Relaxed structures from a DFT study of Mn on Hf's site in HfO2 (P21/c)

They can include metastable forms and reference structures, such as a clean host or a free molecule. Learned potentials proposed many of the starting structures, and made any amorphous part.

A periodic cell (Hf23MnO48, charge -2, net moment 5 μB), relaxed in DD-RSH-CAM with forces of up to 0.24 eV/Å left:
72
Lattice="5.9776 -5.1817 -5.2301 5.9776 5.1817 -5.2301 3.3847 0 10.4407" pbc="T T T"
O 8.454 0.861 -7.037
Hf 10.223 -0.195 -6.787
Hf 7.318 -2.828 -6.289
Hf 7.292 2.4 -6.305
O 9.026 -1.699 -6.046
O 10.871 1.236 -5.325
O 6.17 3.882 -5.184
O 11.331 -1.261 -5.104
O 6.214 -1.243 -5.11
O 8.046 -3.401 -4.463
O 8.043 1.72 -4.435
Hf 9.718 -2.386 -4.169
Hf 9.762 2.816 -4.138
Hf 6.87 0.214 -3.71
Hf 11.98 0.211 -3.701
O 8.597 -0.849 -3.413
O 5.31 1.301 -2.751
O 5.226 -3.806 -2.667
O 10.415 1.34 -2.726
O 5.81 -1.332 -2.504
O 10.883 -1.322 -2.489
O 5.702 3.772 -2.467
O 2.518 0.865 -1.834
O 7.614 0.88 -1.821
O 12.717 0.873 -1.825
O 7.646 -4.287 -1.729
Hf 4.223 -0.232 -1.544
Hf 9.322 -0.21 -1.529
Hf 14.46 -0.2 -1.523
Hf 6.447 -2.844 -1.11
Hf 6.422 2.382 -1.098
O 3.053 -1.733 -0.81
O 8.155 -1.705 -0.796
O 8.146 3.452 -0.796
O 4.88 1.249 -0.134
O 9.986 1.262 -0.122
O 5.347 -1.255 0.106
O 10.455 -1.249 0.117
O 7.171 -3.444 0.827
O 7.18 1.715 0.797
O 12.284 1.724 0.791
Hf 8.897 -2.383 1.075
Hf 8.888 2.813 1.073
Mn 0.954 0.165 1.53
Hf 6.004 0.208 1.522
Hf 11.121 0.221 1.529
O 2.705 -0.909 1.842
O 7.731 -0.864 1.804
O 12.815 -0.867 1.784
O 7.719 4.308 1.812
O 9.581 -3.866 2.45
O 4.461 1.341 2.48
O 9.547 1.345 2.486
O 4.988 -1.335 2.734
O 10.013 -1.34 2.722
O 10.039 3.852 2.693
O 6.762 0.889 3.397
Hf 3.315 -0.212 3.664
Hf 8.464 -0.222 3.696
Hf 5.588 -2.797 4.138
Hf 5.578 2.38 4.131
O 7.276 -1.693 4.426
O 7.254 3.493 4.419
O 9.043 -3.843 4.996
O 9.124 1.247 5.092
O 4.034 1.268 5.097
O 4.472 -1.255 5.329
O 6.341 1.714 6.002
Hf 8.076 -2.434 6.307
Hf 8.058 2.841 6.295
Hf 5.168 0.21 6.726
O 6.873 -0.895 7.026

A periodic cell (Hf23MnO48, charge -3, net moment 2 μB), relaxed in DD-RSH-CAM with forces of up to 0.23 eV/Å left:
72
Lattice="5.9776 -5.1817 -5.2301 5.9776 5.1817 -5.2301 3.3847 0 10.4407" pbc="T T T"
O 8.463 0.873 -7.036
Hf 10.217 -0.203 -6.78
Hf 7.317 -2.834 -6.284
Hf 7.289 2.414 -6.294
O 9.019 -1.696 -6.041
O 10.876 1.238 -5.347
O 6.17 3.898 -5.162
O 11.31 -1.262 -5.094
O 6.212 -1.242 -5.115
O 8.035 -3.4 -4.454
O 8.04 1.728 -4.421
Hf 9.719 -2.391 -4.156
Hf 9.784 2.818 -4.118
Hf 6.867 0.214 -3.711
Hf 11.984 0.218 -3.706
O 8.589 -0.853 -3.413
O 5.308 1.294 -2.756
O 10.414 1.292 -2.754
O 5.251 -3.839 -2.705
O 5.805 -1.347 -2.524
O 10.878 -1.33 -2.483
O 5.703 3.765 -2.461
O 2.522 0.868 -1.831
O 7.605 0.872 -1.813
O 12.697 0.872 -1.829
O 7.648 -4.325 -1.706
Hf 4.23 -0.246 -1.544
Hf 9.327 -0.207 -1.528
Hf 14.439 -0.192 -1.516
Hf 6.468 -2.865 -1.13
Hf 6.422 2.379 -1.076
O 3.044 -1.727 -0.802
O 8.173 -1.722 -0.818
O 8.082 3.475 -0.744
O 4.866 1.246 -0.134
O 9.95 1.254 -0.104
O 5.354 -1.255 0.07
O 10.462 -1.249 0.115
O 7.173 -3.431 0.824
O 7.178 1.729 0.805
O 12.27 1.722 0.787
Hf 8.908 -2.384 1.067
Hf 8.879 2.818 1.078
Hf 6.003 0.21 1.503
Hf 11.113 0.229 1.529
Mn 0.956 0.167 1.624
O 2.706 -0.876 1.798
O 12.811 -0.869 1.792
O 7.775 -0.835 1.778
O 7.714 4.31 1.831
O 9.577 -3.865 2.451
O 4.468 1.35 2.478
O 9.557 1.357 2.498
O 5.118 -1.3 2.646
O 10.024 -1.345 2.726
O 10.032 3.864 2.708
O 6.773 0.9 3.386
Hf 3.369 -0.287 3.638
Hf 8.459 -0.225 3.688
Hf 5.52 -2.77 4.119
Hf 5.572 2.368 4.125
O 7.259 -1.664 4.431
O 7.248 3.495 4.43
O 9.03 -3.831 4.981
O 4.046 1.264 5.104
O 9.127 1.25 5.096
O 4.479 -1.248 5.354
O 6.353 1.707 6.002
Hf 8.062 -2.437 6.284
Hf 8.054 2.843 6.301
Hf 5.163 0.215 6.728
O 6.865 -0.905 7.036

A periodic cell (Hf23MnO48, charge +3), relaxed in DD-RSH-CAM with forces of up to 0.23 eV/Å left:
72
Lattice="5.9776 -5.1817 -5.2301 5.9776 5.1817 -5.2301 3.3847 0 10.4407" pbc="T T T"
O 8.515 0.937 -7.06
Hf 10.148 -0.249 -6.722
Hf 7.373 2.43 -6.313
O 8.98 -1.747 -5.9
O 10.865 1.275 -5.381
O 6.148 -1.16 -5.155
O 11.333 -1.254 -5.096
O 6.125 4.195 -4.934
O 7.542 -3.797 -4.399
O 8.1 1.711 -4.431
Hf 9.857 2.706 -4.215
Hf 4.71 -2.423 -4.111
Hf 9.885 -2.326 -4.114
Hf 6.894 0.218 -3.72
Hf 12.062 0.217 -3.706
O 8.556 -0.976 -3.392
O 5.344 -4.001 -2.816
O 10.439 1.273 -2.755
O 5.353 1.338 -2.742
O 5.771 -1.391 -2.52
O 10.927 -1.358 -2.521
O 5.834 3.865 -2.443
O 7.58 -4.383 -1.889
O 12.779 0.986 -1.872
O 7.636 0.842 -1.831
O 2.547 0.929 -1.847
Hf 4.231 -0.185 -1.555
Hf 9.326 -0.261 -1.547
Hf 14.472 -0.152 -1.502
Hf 6.475 -2.803 -1.121
Hf 6.488 2.326 -1.08
Hf 11.429 2.304 -1.12
O 8.166 -1.747 -0.806
O 8.18 3.467 -0.843
O 3.049 -1.631 -0.717
O 9.974 1.239 -0.138
O 4.873 1.261 -0.115
O 5.397 -1.274 0.094
O 10.47 -1.26 0.095
O 7.226 -3.509 0.718
O 12.335 1.684 0.719
O 7.198 1.702 0.79
Hf 8.901 -2.369 1.068
Hf 8.897 2.823 1.091
Hf 6.016 0.187 1.511
Hf 11.162 0.215 1.49
O 2.392 -0.939 1.813
Mn 0.77 0.046 1.844
O 7.746 4.301 1.84
O 7.704 -0.917 1.869
O 12.796 -0.945 1.909
O 9.606 -3.833 2.426
O 4.378 1.28 2.445
O 9.591 1.349 2.462
O 4.789 -1.358 2.682
O 10.037 -1.291 2.7
O 10.039 3.877 2.782
O 6.749 0.87 3.392
Hf 8.551 -0.062 3.641
Hf 3.403 -0.173 3.762
Hf 10.666 -2.761 4.011
Hf 5.631 2.398 4.158
O 7.184 -1.61 4.432
O 7.307 3.526 4.448
O 9.038 -3.648 4.899
O 4.048 1.259 5.085
O 9.18 1.391 5.07
O 4.502 -1.269 5.338
O 6.365 1.71 5.987
Hf 8.055 2.846 6.305
Hf 5.188 0.225 6.741
O 6.868 -0.911 7.007
